{"formula": "Hf2ZrSnSe8", "sg": "No. 156", "case": "Al replacing Sn, 1 in 4", "xc": "r2SCAN+rVV10", "remark": "doubtful: the moment doesn't fit the electron count, so bands are partly filled on this k-mesh", "net spin magnetization integrated over the cell [μ_B]": 0.762, "maximum local spin moment [μ_B]": 0.089}
{"formula": "SrCa3AgPd3", "sg": "No. 25", "xc": "DFT-PBEsol", "remark": "doubtful", "energy of mixing ΔE_mix (reference states: SrCa3Pd4 and SrCa3Ag4, both in space group P4/mmm) [meV atom⁻¹]": -12.10}
{"formula": "LaPd6Si4", "sg": "No. 187", "xc": "r2SCAN+rVV10", "density of states N(E) averaged over approximately E_F ± 0.4 eV [states/eV per atom]": 0.419}
{"formula": "Zr2TiPdTe8", "case": "nanosheet", "xc": "OFR2", "ionization energy [eV]": 4.72}
{"formula": "Zr2WTiTe8", "sg": "No. 2", "case": "Sc replacing Zr, 1 in 6", "xc": "r2SCAN+SOC", "density of states N(E) averaged over approximately E_F ± 0.4 eV [states/eV per atom]": 0.493}
{"formula": "BaCaCdPAs", "sg": "Cmc21", "case": "(010) surface, 8.6 Å film", "xc": "DFT-HSE06", "E_vac − E_CBM [eV]": 1.45}
{"formula": "Pb4Se3Te", "sg": "P4/mmm", "case": "Bi substituting for Te, 1 in 4", "xc": "optB88-vdW", "remark": "doubtful: it includes the strain energy of another functional's geometry", "ΔE_sub [eV]": 1.61}
{"formula": "Ca3HfSn2N6", "sg": "No. 12", "xc": "DFT-r2SCAN", "S-wave velocity of the polycrystalline material [km s⁻¹]": 4.080, "θ_D^el [K]": 570.2}
{"formula": "Cu4MnTe4", "sg": "No. 121", "xc": "DFT-PBEsol", "density of states N(E) averaged over approximately E_F ± 0.2 eV [states/eV per atom]": 0.399, "spin polarisation in the vicinity of the Fermi level [%]": 42.92, "polycrystalline shear modulus in the Voigt-Reuss-Hill approximation [GPa]": 21.72, "aggregate Young's modulus Y (VRH) [GPa]": 58.38, "elastic tensor component C11 [GPa]": 78.69, "elastic tensor component C12 [GPa]": 52.12}
{"formula": "TaAu4", "sg": "No. 139", "case": "(110)-oriented surface, 8.2 Å film", "xc": "HSE12s", "calculated band gap E_g [eV]": 0.00}
{"formula": "V4Cr3Ga", "sg": "No. 123", "case": "neutral Cr-on-Ga antisite defect, 32-atom cell, from the pure elements", "xc": "PET-OMat-S (machine-learned potential)", "energy of formation [eV]": 0.08}
{"formula": "Zr3RhCo2Ga3", "sg": "No. 189", "xc": "DFT-PBEsol", "elastic tensor component C33 [GPa]": 178.6, "elastic tensor component C44 [GPa]": 85.58, "polycrystalline Poisson's ratio ν (Hill average)": 0.334, "aggregate compressional wave velocity V_P [km s⁻¹]": 5.427, "S-wave velocity of the polycrystalline material [km s⁻¹]": 2.711, "θ_D^el [K]": 362.7}
{"formula": "HfTaSi", "sg": "No. 139", "case": "(001)-oriented surface, 7.2 Å film", "xc": "HSEsol", "remark": "doubtful: it includes the strain energy of another functional's geometry", "specific surface energy [J/m²]": 2.14}
{"formula": "NaBC", "sg": "No. 194", "case": "(11-20)-oriented surface, 4.2 Å film", "xc": "DFT-r2SCAN", "calculated band gap E_g [eV]": 0.85}
{"formula": "Sr2Pt3Sn", "sg": "No. 166", "case": "La replacing Sr, 1 in 8", "xc": "DFT (LDA)", "remark": "doubtful: it includes the strain energy of another functional's geometry", "ΔE_sub [eV]": -0.43}
{"formula": "Sc3AsTe", "sg": "No. 11", "case": "(010)-oriented surface, 7.9 Å film", "xc": "DFT-HSE06", "calculated band gap E_g [eV]": 0.00}
{"formula": "Sc2Co3Al", "case": "(10-10) film, about 9 Å thick (on the ordered crystal's own axes), with Ni for the outermost Co", "xc": "HSE12s", "remark": "doubtful", "vacuum work function [eV]": 3.17}
{"formula": "NbMo3Se4Te4", "sg": "P3m1", "xc": "PBEsol+DMFT", "largest long-lived d-shell local moment in the paramagnetic state [μ_B]": 0.254, "largest instantaneous d-shell magnetic moment [μ_B]": 1.790}
{"formula": "In2SeS", "case": "sheet", "xc": "r2SCAN+D3(BJ)-ATM", "E_vac − E_CBM [eV]": 4.27}
{"formula": "SnGe3", "sg": "No. 122", "case": "(110)-oriented surface, 4.2 Å film, hydrogen-capped", "xc": "DFT-PBEsol", "E_vac − E_CBM [eV]": 3.27}
{"formula": "YSc2Hf3N6", "sg": "No. 12", "case": "(010)-oriented surface, 4.8 Å film", "xc": "DFT-r2SCAN", "density of states N(E) averaged over approximately E_F ± 0.2 eV [states/eV per atom]": 0.496}
{"formula": "MgO8Cl2", "sg": "No. 14", "case": "F replacing O (site 4 of 4), 1 in 32", "xc": "r2SCAN+rVV10", "ΔE_sub [eV]": -0.41}
{"formula": "TiCu3", "sg": "Pmmn", "case": "(100) surface, 8.5 Å film", "xc": "TM", "vacuum work function [eV]": 4.65}
{"formula": "BaMgBiF", "sg": "No. 129", "xc": "PBEsol+D3", "average electron effective mass [m_e]": 0.33}
{"formula": "TaMoSi", "sg": "Ima2", "case": "(010) surface, 9.0 Å film", "xc": "DFT-HSE06", "vacuum work function [eV]": 3.86}
{"formula": "Y4CuSn8", "sg": "Pmm2", "case": "Hf substituting for Y (site 3 of 4), 1 in 8", "xc": "r2SCAN+D3(BJ)", "remark": "doubtful: it includes the strain energy of another functional's geometry", "ΔE_sub [eV]": 1.41}
{"formula": "Zr2Zn3Al3", "sg": "No. 47", "case": "Hf replacing Zr, 1 in 8", "xc": "DFT-r2SCAN", "a [Å]": 4.047, "unit-cell parameter b [Å]": 4.070, "lattice constant c [Å]": 8.047, "⟨d_NN⟩ (dopant site, 12-fold coordination) [Å]": 2.853, "relative change in volume per atom [%]": -0.292}
{"formula": "CoCu6Al", "sg": "No. 166", "xc": "DFT-PBEsol", "density of states N(E) averaged over approximately E_F ± 0.4 eV [states/eV per atom]": 0.655, "spin polarisation in the vicinity of the Fermi level [%]": -46.60, "maximum local spin moment [μ_B]": 1.398}
{"formula": "Cs2PbGeBr6", "sg": "No. 139", "case": "Cl replacing Br, 1 in 18", "xc": "DFT-PBEsol", "calculated widest gap in the density of states around E_F [eV]": 0.883, "calculated ε(lowest unoccupied) − ε(highest occupied) [eV]": 0.883}
{"formula": "Sr6RhGa2", "sg": "No. 189", "case": "(10-10)-oriented surface, 22.9 Å film", "xc": "DFT-PBEsol", "specific surface energy [J/m²]": 0.54}
{"formula": "B5PAs2Sb2", "sg": "Imm2", "xc": "PET-OMat-S (machine-learned potential)", "remark": "without LO-TO splitting", "maximum zone-center phonon frequency (no LO-TO splitting) [cm⁻¹]": 687}
{"formula": "wurtzite-derived Zn2PN3", "case": "Co replacing P, 1 in 6", "xc": "GW (G0W0@HSE06)", "calculated widest gap in the density of states around E_F [eV]": 2.701, "calculated ε(lowest unoccupied) − ε(highest occupied) [eV]": 2.701, "measured": "undoped Zn2PN3 (Cmc21): band gap = 3.7 eV (powder, diffuse reflectance)"}